Simulation summary

When zirconium niobium nitride (Zr2NbN3) (Immm) is calculated with PBEsol, the cell volume per atom is 11 Å^3/atom.
We ran PBEsol on Na2MgCl4 (Cmmm) (remark: without LO-TO splitting) and found that its top zone-centre optical mode is 305 cm^-1.
We ran HSE06 on AgAlS2 (R-3m) (-3.6% uniaxial strain along [1-100]) and found that its mean transverse strain ε_trans is 0.776 %.
When Cu8SeO3 (F-43m) is calculated with PBEsol, the hole effective mass m_h* harmonically averaged over directions is 0.396 m0 and the maximum zone-centre phonon frequency ω_max of the modelled cell is 724.9 cm^-1.
We ran PBEsol on scheelite-type barium molybdate(VI) and found that its min. optical phonon freq. at Γ (imag. as negative) is 74.81 cm^-1, its ⟨ε_∞⟩ is 3.667, its directionally averaged long-wavelength refractive index is 1.915 and its extraordinary minus ordinary refractive index is -0.005.
When BaSrCd2Zn2 intermetallic (P-3m1) is calculated with PBEsol, the calculated band gap is 0.0 eV.
When Y3In2Al intermetallic (P4/mmm) is calculated with PBEsol, the bulk modulus B_0 is 65 GPa.
When VW intermetallic (Cmmm) is calculated with LDA (VWN), the calculated band gap is 0.0 eV.
Experimentally, GaP (F-43m) has a volume of 20.24 Å³/atom (diffraction). When wurtzite gallium(III) phosphide is calculated with LDA, the cell volume per atom is 20 Å^3/atom.
We ran PBEsol on Cu3PS4 (I-42m) and found that its Debye characteristic temperature from elastic data is 383.1 K.
We ran PET-OMAD-S (machine-learned potential) on TiPdRhGa intermetallic (I-4m2) and found that its min. optical phonon freq. at Γ (imag. as negative) is 120.4 cm^-1.
Measurements on Ta3Au (Pm-3n) find a volume of 17.78 Å³/atom (diffraction). When Ta3Au intermetallic (Cmmm) is calculated with TM, the cell volume per atom is 18 Å^3/atom.
We ran PET-OMAD-S (machine-learned potential) on magnesium zinc oxide (Mg2ZnO3) (P-6m2) ((0001) in-plane biaxial strain of +2%) and found that its cell volume per atom is 11 Å^3/atom.
We ran HISS on Ca3Zn intermetallic (Pm-3m) (in the Ca3Mg lattice) (remark: doubtful) and found that its min. optical phonon freq. at Γ (imag. as negative) is 26.93 cm^-1.
We ran r2SCAN on lithium silver lead chloride (LiAgPb2Cl6) (R3) and found that its average electron effective mass is 1.41 m0.
When Co2Ni3Ag (P4/mmm) (-1.5% biaxial strain in the (001) plane) is calculated with r2SCAN, the electronic density of states near the Fermi level (within about 0.2 eV) is 0.833 states/eV per atom, the electron spin polarization in an energy window around E_F is -68.71 %, the largest on-site spin moment is 2.051 Bohr magnetons, the strain energy E_s is 4.088 meV/atom and the mean in-plane stress σ_∥ (positive = tensile) is -3.556 GPa.
Experimentally, In0.5Ga0.5N (alloy, wurtzite, P63mc) has a band gap of 1.75 eV (film, 295 K, optical absorption). We ran HSE12s on ordered In0.5Ga0.5N (R-3m) (under 1.5 GPa pressure) and found that its calculated minimum direct band gap is 2.078 eV.
When sodium rhodium boride (NaRh3B) (P6/mmm) is calculated with HSE06, the formation energy from the elements is -0.1 eV per atom.
When barium lanthanum palladium phosphide (BaLaPd2P2) (P-3m1) (under 3 GPa pressure) is calculated with PBEsol, the cell volume per atom is 21 Å^3/atom.
When RbBiSeTe (R3m) is calculated with r2SCAN+rVV10, the average electron effective mass is 0.18 m0.
We ran r2SCAN on In3AlAs2Sb2 (Cmm2) (-1% [010] uniaxial strain) and found that its min. optical phonon freq. at Γ (imag. as negative) is 45.42 cm^-1.
We ran MACE-MPA-0 (machine-learned potential) on MgGa3O (Pm-3m) and found that its cell volume per atom is 17 Å^3/atom.
We ran PET-OMat-S (machine-learned potential) on Zr2TiIr2In3 intermetallic (Amm2) and found that its min. optical phonon freq. at Γ (imag. as negative) is 73.53 cm^-1.
We ran PBEsol+DMFT on Ir2Ni intermetallic (P-3m1) and found that its largest persistent d-electron local moment in the paramagnet is 0.164 Bohr magnetons, its max. d-shell μ_inst is 1.051 Bohr magnetons and its quasiparticle mass renormalization is 1.287.